- zinc-blende cadmium(II) telluride: PBEsol on HSE06 bands+SOC direction-averaged μe at 300 K 1282 cm²/(V s), hole mobility at 300 K averaged over x, y and z 101.7 cm²/(V s); vs experimental value: electron mobility = 1000 cm²/(V s) (zinc blende, approximate), hole mobility = 100 cm²/(V s) (300 K, undoped)
- SnGeO4 in Cmmm: PBEsol on HSE06 bands+SOC direction-averaged μe at 300 K 384.9 cm²/(V s)
- InGaN2 in P-4m2, +2% biaxial strain in the (110) plane: PBEsol on HSE06 bands+SOC direction-averaged μe at 300 K 3095 cm²/(V s), average in-plane electron mobility at 300 K (strain plane) 2967 cm²/(V s), 300 K electron mobility, perpendicular to the plane of strain 3350 cm²/(V s), hole mobility at 300 K averaged over x, y and z 221.0 cm²/(V s), mean in-plane hole mobility at 300 K (plane of strain) 122.1 cm²/(V s), 300 K hole mobility in the direction normal to the strained plane 418.7 cm²/(V s)
- GaB2N2P in I-4m2, under biaxial strain of +1.2% in the (001) plane: PBEsol on HSE06 bands+SOC direction-averaged μe at 300 K 213.6 cm²/(V s), average in-plane electron mobility at 300 K (strain plane) 301.0 cm²/(V s), 300 K electron mobility, perpendicular to the plane of strain 38.70 cm²/(V s), hole mobility at 300 K averaged over x, y and z 177.8 cm²/(V s), mean in-plane hole mobility at 300 K (plane of strain) 208.0 cm²/(V s), 300 K hole mobility in the direction normal to the strained plane 117.3 cm²/(V s)
- SiC in P-6m2, -1% biaxial strain in the (0001) plane: PBEsol on HSE06 bands+SOC direction-averaged μe at 300 K 194.3 cm²/(V s), average in-plane electron mobility at 300 K (strain plane) 255.2 cm²/(V s), 300 K electron mobility, perpendicular to the plane of strain 72.56 cm²/(V s), hole mobility at 300 K averaged over x, y and z 57.51 cm²/(V s), mean in-plane hole mobility at 300 K (plane of strain) 71.82 cm²/(V s), 300 K hole mobility in the direction normal to the strained plane 28.88 cm²/(V s); vs experimental value: SiC (4H, P63mc): electron mobility = 1000 cm²/(V s) (298 K, undoped); unstrained SiC (phase not stated): hole mobility = 40 cm²/(V s) (single crystal, 300 K)
- ScGaN2 in P-4m2: PBEsol on HSE06 bands+SOC direction-averaged μe at 300 K 606.9 cm²/(V s), μe,ab (300 K) 672.3 cm²/(V s), c-axis electron mobility at 300 K 476.1 cm²/(V s)
- zinc-blende beryllium selenide in F-43m: PBEsol on HSE06 bands+SOC direction-averaged μe at 300 K 547.6 cm²/(V s), hole mobility at 300 K averaged over x, y and z 273.9 cm²/(V s)
- BGaP2 in R3m: PBEsol on HSE06 bands+SOC direction-averaged μe at 300 K 487.4 cm²/(V s), μe,ab (300 K) 452.7 cm²/(V s), c-axis electron mobility at 300 K 556.6 cm²/(V s), hole mobility at 300 K averaged over x, y and z 565.7 cm²/(V s), basal-plane hole mobility at 300 K 721.9 cm²/(V s), hole mobility parallel to c at T = 300 K 253.3 cm²/(V s)
- TiSiC2 in P-4m2: PBEsol on HSE06 bands+SOC (remark: doubtful) direction-averaged μe at 300 K 739.7 cm²/(V s), μe,ab (300 K) 459.9 cm²/(V s), average in-plane electron mobility at 300 K (strain plane) 879.5 cm²/(V s), 300 K electron mobility, perpendicular to the plane of strain 459.9 cm²/(V s)
- B3 beryllium telluride: PBEsol on HSE06 bands+SOC direction-averaged μe at 300 K 457.9 cm²/(V s), electron mobility along the stress direction at 300 K 457.9 cm²/(V s), mean electron mobility transverse to the applied stress at 300 K 457.9 cm²/(V s), hole mobility at 300 K averaged over x, y and z 619.7 cm²/(V s), 300 K mobility of holes in the loading direction 619.7 cm²/(V s), average μh normal to the stress axis at 300 K 619.7 cm²/(V s); vs experimental value: hole mobility = 20 cm²/(V s) (zincblende, 298 K)
- rock-salt strontium monoselenide, under uniaxial strain of +0.75% in the [001] direction: PBEsol on HSE06 bands+SOC direction-averaged μe at 300 K 51.85 cm²/(V s), electron mobility along the stress direction at 300 K 53.24 cm²/(V s), mean electron mobility transverse to the applied stress at 300 K 51.15 cm²/(V s)
- AlGaN2 in P-4m2: PBEsol on HSE06 bands+SOC direction-averaged μe at 300 K 1096 cm²/(V s), μe,ab (300 K) 1099 cm²/(V s), c-axis electron mobility at 300 K 1090 cm²/(V s), hole mobility at 300 K averaged over x, y and z 44.47 cm²/(V s), basal-plane hole mobility at 300 K 50.42 cm²/(V s), hole mobility parallel to c at T = 300 K 32.57 cm²/(V s); vs experimental value: Al0.5Ga0.5N (alloy, P63mc): electron mobility = 74 cm²/(V s) (film, 4.4e+18 carriers per cm³, n-type, Si-In co-doped), electron mobility = 33.6 cm²/(V s) (film, doped, 1.4e+18 carriers per cm³, 295 K, Hall mobility, van der Pauw Hall effect); Al0.5Ga0.5N (alloy, wurtzite, P63mc): hole mobility = 2.7 cm²/(V s) (film, 2.2e+17 carriers per cm³, p-type, Mg-doped, on AlN/sapphire template)
- ZnO in F-43m, +2.25% biaxial strain in the (001) plane: PBEsol on HSE06 bands+SOC direction-averaged μe at 300 K 313.2 cm²/(V s), average in-plane electron mobility at 300 K (strain plane) 311.1 cm²/(V s), 300 K electron mobility, perpendicular to the plane of strain 317.5 cm²/(V s); vs experimental value: unstrained ZnO (adamantine, P63mc): electron mobility = 200 cm²/(V s) (300 K, Hall mobility)
- Zn2SSe in P-4m2, -2% biaxial strain in the (001) plane: PBEsol on HSE06 bands+SOC direction-averaged μe at 300 K 564.3 cm²/(V s), average in-plane electron mobility at 300 K (strain plane) 563.2 cm²/(V s), 300 K electron mobility, perpendicular to the plane of strain 566.6 cm²/(V s), hole mobility at 300 K averaged over x, y and z 95.33 cm²/(V s), mean in-plane hole mobility at 300 K (plane of strain) 107.4 cm²/(V s), 300 K hole mobility in the direction normal to the strained plane 71.20 cm²/(V s)
- stishovite (silicon(IV) oxide) in P4_2/mnm, at a pressure of 4 GPa: PBEsol on HSE06 bands+SOC direction-averaged μe at 300 K 368.4 cm²/(V s), μe,ab (300 K) 332.1 cm²/(V s), c-axis electron mobility at 300 K 441.2 cm²/(V s); vs experimental value: SiO2 (amorphous, vitreous) at ambient pressure: electron mobility = 20 cm²/(V s) (approximate value); SiO2 (phase not stated) at ambient pressure: electron mobility = 20 cm²/(V s) (300 K)
- zinc-blende aluminium arsenide in F-43m, under uniaxial strain of -1% in the [111] direction: PBEsol on HSE06 bands+SOC direction-averaged μe at 300 K 466.2 cm²/(V s), electron mobility along the stress direction at 300 K 428.2 cm²/(V s), mean electron mobility transverse to the applied stress at 300 K 485.2 cm²/(V s), hole mobility at 300 K averaged over x, y and z 284.9 cm²/(V s), 300 K mobility of holes in the loading direction 567.8 cm²/(V s), average μh normal to the stress axis at 300 K 143.4 cm²/(V s); vs experimental value: unstrained AlAs (F-43m): electron mobility = 294 cm²/(V s) (300 K, Hall mobility, relatively pure samples), hole mobility = 105 cm²/(V s) (300 K)